Calculated properties

Crystal  Symmetry  Method  Volume [Å³ per atom]  lab value
monoclinic ordered In<sub>0.2</sub>Ga<sub>0.2</sub>Al<sub>0.6</sub>Sb  Cm  HSE06  30.3  -
monoclinic AlGaInScAs<sub>4</sub>  Pm  r2SCAN  25.6  -
SiGe  Pmma  r2SCAN+SOC  21.4  -
hexagonal SnCaSr  P-62m  r2SCAN  35.2  SnCaSr (Pnma): volume = 35.12 Å³/atom (diffraction)
hexagonal Cu<sub>3</sub>Ti<sub>4</sub>  P6/mmm  r2SCAN+SOC  14.4  -
PdCuZnAl  F-43m  PET-OMat-S (machine-learned potential)  13.9  -
monoclinic ordered Hf<sub>1.75</sub>Ti<sub>0.25</sub>CoAu  Cm  r2SCAN  17.4  -
monoclinic TaSc<sub>2</sub>B<sub>2</sub>  C2/c  HSE06  16.3  -
triclinic ordered HfPtZn<sub>0.75</sub>Cd<sub>0.25</sub>  P-1  PBEsol  17.1  -
monoclinic ZnPdAgSi<sub>2</sub>  C2  PET-OMAD-S (machine-learned potential)  16.5  -
Ti2Nb2MoNi  P4mm  HSE06  15.7  -
hexagonal CsBrClF  P6<sub>3</sub>mc  HSE06  39.6  -
orthorhombic IrMn<sub>3</sub>Ti<sub>3</sub>Hf  Pmmm  SevenNet-0 (machine-learned potential)  14.3  -
tetragonal VTa<sub>2</sub>Si<sub>2</sub>  P4/mbm  N12  14.8  -
rhombohedral Ni<sub>4</sub>Co  R-3m  SevenNet-0 (machine-learned potential)  10.9  -
orthorhombic ZrAg<sub>3</sub>NaSe<sub>2</sub>S<sub>2</sub>  Cmm2  r2SCAN  26.5  -
tetragonal PtCo<sub>4</sub>Ir<sub>3</sub>  P4mm  r2SCAN  12.8  -
orthorhombic Ni<sub>2</sub>VTiSi<sub>2</sub>Ge<sub>2</sub>  Fmmm  r2SCAN  12.9  -
trigonal Al<sub>6</sub>As<sub>5</sub>N  P31m  PBEsol  20.1  -
orthorhombic NbTl<sub>2</sub>CsTe<sub>2</sub>Se<sub>2</sub>  Fmm2  HSE06  37.9  -
rhombohedral Al<sub>3</sub>Ag<sub>4</sub>  R3  r2SCAN  16.4  -
Ga4Al2In2TeSe3S4  Cm  rev-vdW-DF2  25.3  -
orthorhombic AuAgY<sub>2</sub>Ba<sub>2</sub>Te<sub>6</sub>  Amm2  r2SCAN  32.6  -
geikielite (MgTiO3)  R-3  MACE-MPA-0 (machine-learned potential)  10.6  volume = 10.25 Å³/atom (diffraction)